DFT results

Compound & Space group & Case & Theory & Remark & Result & experiment \\
\hline
In$_5$NP$_3$As & Imm2, #44 & - & r²SCAN+D3(BJ) & - & formation enthalpy -0.23 eV atom⁻¹ & - \\
SnTiSi$_2$O$_8$ & P3, #143 & - & MACE-MPA-0 (machine-learned potential) & - & largest normal-mode wavenumber at the simulation cell's Brillouin-zone center 1125 cm^-1 & - \\
TiHfPb$_2$O$_6$ & R3m, #160 & - & DFT-PBEsol & doubtful: it includes the strain energy of another functional's geometry & formation enthalpy -2.45 eV atom⁻¹ & - \\
rock-salt TiN & Fm-3m & O substituting for N, 1 in 16 & DFT-PBEsol & - & lattice parameter a 4.209 Å; mean dopant-site bond length (CN = 6) 2.196 Å; relative variation of the volume per atom 0.312 % & - \\
Mg2Zn3S3Se2 & R3m & - & PW91 & - & reciprocal of the direction-averaged inverse hole effective mass 0.438 m_e & - \\
3R-tungsten disulfide & R3m, #160 & nanosheet, 1 layer & DFT (LDA) & - & electron affinity (EA) 4.02 eV & - \\
Ni$_2$O$_3$ (nickel(III) oxide) & R$\bar{3}$c, #167 & (0001) facet, 8.8 Å film & DFT (r2SCAN) & doubtful: it includes the strain energy of another functional's geometry & specific surface energy 0.97 J/m² & - \\
vacancy-ordered double perovskite cesium hexachlorostannate & - & - & DFT-PBE & - & lattice parameter a 10.76 Å; mass density 3.188 g/cm3; avg. NN distance r$_{NN}$ 2.775 Å; minimum interatomic distance 2.480 Å & a = 10.382 Å \\